DFT results

When rhombohedral ordered Cd0.6Zn0.4S0.2Te0.8 (space group R3m) is calculated with r2SCAN (remark: without LO-TO splitting), the highest phonon wavenumber at q = 0 (without LO–TO splitting) is 300 cm⁻¹. We ran optB88-vdW on monoclinic PNO2H6 (space group C2/m) (remark: without LO-TO splitting) and found that its highest phonon wavenumber at q = 0 (without LO–TO splitting) is 1922 cm⁻¹. We ran HSE06 on tetragonal SnAu2MgCa (space group I-4m2) (remark: without LO-TO splitting) and found that its highest phonon wavenumber at q = 0 (without LO–TO splitting) is 237 cm⁻¹. We ran PET-OMAD-S (machine-learned potential) on PbHg2ZnS4 (space group I-42m) (remark: without LO-TO splitting) and found that its highest phonon wavenumber at q = 0 (without LO–TO splitting) is 293 cm⁻¹. In the lab, unstrained PbS (Fm-3m) shows a highest zone-centre phonon of 65 cm⁻¹ (at 300 K). When galena (PbS) (-1% (111) biaxial strain) is calculated with PBEsol (remark: without LO-TO splitting), the highest phonon wavenumber at q = 0 (without LO–TO splitting) is 81 cm⁻¹. We ran r2SCAN on tetragonal BiMn2BaAs (space group I4mm) (remark: not the ground state; doubtful: it relaxed to a cell whose proportions differ from the given one's by over 8%; without LO-TO splitting) and found that its highest phonon wavenumber at q = 0 (without LO–TO splitting) is 199 cm⁻¹. When hexagonal SnAuLa (space group P6_3mc) (+2% (0001) biaxial strain) is calculated with r2SCAN (remark: without LO-TO splitting), the highest phonon wavenumber at q = 0 (without LO–TO splitting) is 144 cm⁻¹. When trigonal HfSSe (space group P3m1) (under 1.5 GPa) is calculated with HSE06+D3(BJ) (remark: without LO-TO splitting), the highest phonon wavenumber at q = 0 (without LO–TO splitting) is 346 cm⁻¹. We ran r2SCAN on tetragonal ordered MgS0.6Se0.4 (space group I-4m2) (remark: without LO-TO splitting) and found that its highest phonon wavenumber at q = 0 (without LO–TO splitting) is 391 cm⁻¹. When monoclinic Pt3Ru6NbTa2 (space group C2/m) (under 6 GPa) is calculated with PBEsol (remark: without LO-TO splitting), the highest phonon wavenumber at q = 0 (without LO–TO splitting) is 248 cm⁻¹. When tetragonal Zn2NiSi (space group I-4m2) is calculated with r2SCAN (remark: without LO-TO splitting), the highest phonon wavenumber at q = 0 (without LO–TO splitting) is 268 cm⁻¹. When trigonal PtSn2Se6 (space group P-31m) (+1.5% (0001) biaxial strain) is calculated with LDA (remark: without LO-TO splitting), the highest phonon wavenumber at q = 0 (without LO–TO splitting) is 227 cm⁻¹. We ran PBEsol+SOC on tetragonal MgCs2H4 (space group I4/mmm) (remark: without LO-TO splitting) and found that its highest phonon wavenumber at q = 0 (without LO–TO splitting) is 1029 cm⁻¹. We ran MACE-MPA-0 (machine-learned potential) on PtNiGe2Si2 (space group R-3m) (remark: without LO-TO splitting) and found that its highest phonon wavenumber at q = 0 (without LO–TO splitting) is 263 cm⁻¹. Measurements on C2HgN2S2 (C2/m) find a highest zone-centre phonon of 2112 cm⁻¹ (Raman spectroscopy). We ran HSE06+D3 on C2HgN2S2 (space group C2/m) (remark: without LO-TO splitting) and found that its highest phonon wavenumber at q = 0 (without LO–TO splitting) is 2235 cm⁻¹. When tetragonal Sc7ZrAs4 (space group I-42m) is calculated with PBEsol (remark: without LO-TO splitting), the highest phonon wavenumber at q = 0 (without LO–TO splitting) is 311 cm⁻¹.